According to mTASK, monoclinic ScSb$_{3}$Se$_{4}$Te$_{2}$ in Cm has a directionally averaged hole effective mass (harmonic mean) of 0.556 m₀.
At the HSE06 level, ScInBiO2 in I4mm (-1.2% biaxial strain in the (001) plane) shows a calculated band gap E$_{g}$ of 0.00 eV.
According to r2SCAN+D3(BJ), monoclinic InGeS$_{3}$ in C2/m has a length of lattice vector a of 12.34 Å, a unit-cell parameter b of 3.627 Å, a c-axis lattice parameter of 10.11 Å, a theoretical density of 4.162 g/cm^3, an average nearest-neighbour interatomic distance of 2.313 Å and an angle between the a and c axes of the conventional cell of 90.76 °.
At the r2SCAN level, thortveitite (Sc$_{2}$Si$_{2}$O$_{7}$) in C2/m (-1.2% biaxial strain in the (001) plane) shows a length of lattice vector a of 6.435 Å, a unit-cell parameter b of 8.397 Å, a c-axis lattice parameter of 4.737 Å, a theoretical density of 3.428 g/cm^3, an average nearest-neighbour interatomic distance of 1.704 Å and a minimum first-shell distance around O of 1.605 Å. As measured, Sc2Si2O7 (C2/m) has a = 6.505, b = 8.501, c = 4.68 Å (295 K, powder X-ray diffraction, on the paper's own axes). As measured, unstrained Sc2Si2O7 (C2/m) has a density of 3.39 g/cm³.
According to MS2, BaCuSn in P-6m2 (on the lattice of BaAuSn) has a calculated band gap E$_{g}$ of 0.00 eV.
According to PBEsol, trigonal Ti$_{2}$VSiC$_{4}$ in P3m1 (remark: without LO-TO splitting) has a highest optical phonon frequency at Γ of 775 1/cm.
At the LDA level, rhombohedral ZrSrO$_{3}$ in R$\bar{3}$c shows an average high-frequency dielectric constant of 4.662, a directionally averaged long-wavelength refractive index of 2.159 and a signed birefringence (n$_{ε}$ − n$_{ω}$) of -0.030.
At the MACE-MPA-0 (machine-learned potential) level, Sc3TaO in Pm-3m shows a bulk elastic modulus of 94 GPa.
According to r2SCAN, monoclinic Zn$_{3}$CdSeTe$_{2}$S in Pm has a calculated band gap E$_{g}$ of 0.90 eV.
At the mBJ level, cubic Sc$_{2}$ZnO$_{4}$ in Fd$\bar{3}$m shows an average electron effective mass of 0.76 m₀.
According to SOGGA, chalcopyrite-type SnZnSb$_{2}$ (-3% uniaxial strain along [110]) has a frequency of the lowest Γ-point optical mode (negative values denote imaginary frequencies) of 36.93 1/cm.
At the r2SCAN level, tetragonal ZnCu$_{2}$Ni in P4/mmm shows an electronic DOS in a window of about ±0.2 eV centered on the Fermi energy of 0.264 states/eV per atom, an average v$_{F}$ of 6.929 10⁵ m/s, a directionally averaged bare plasma frequency of 5.975 eV, an intraband plasma frequency ω$_{p}$ (E ∥ ab) of 6.599 eV, a free-carrier plasma energy in the c direction of 4.473 eV and a bulk resistivity × MFP, directional mean of 11.38 10⁻¹⁶ Ω m².
At the PBEsol level, Rb2GaF5 in P4/mmm (on the lattice of K2GaF5) shows a frequency of the lowest Γ-point optical mode (negative values denote imaginary frequencies) of 69.89 1/cm, an average high-frequency dielectric constant of 2.105, a directionally averaged long-wavelength refractive index of 1.451 and a signed birefringence (n$_{ε}$ − n$_{ω}$) of 0.035.
At the AM05 level, trigonal MoSrF$_{6}$ in P312 shows a total magnetic moment per atom of 0.25 Bohr magnetons per atom.
According to r2SCAN, orthorhombic AlRu$_{3}$Ti$_{2}$ in Cmmm has a λ of 0.276 and a 300 K electron mean free path of 11.62 nm.
According to PBEsol, orthorhombic Mg$_{2}$SrBaSiGe in Imm2 has an enthalpy of formation of -0.50 eV atom⁻¹.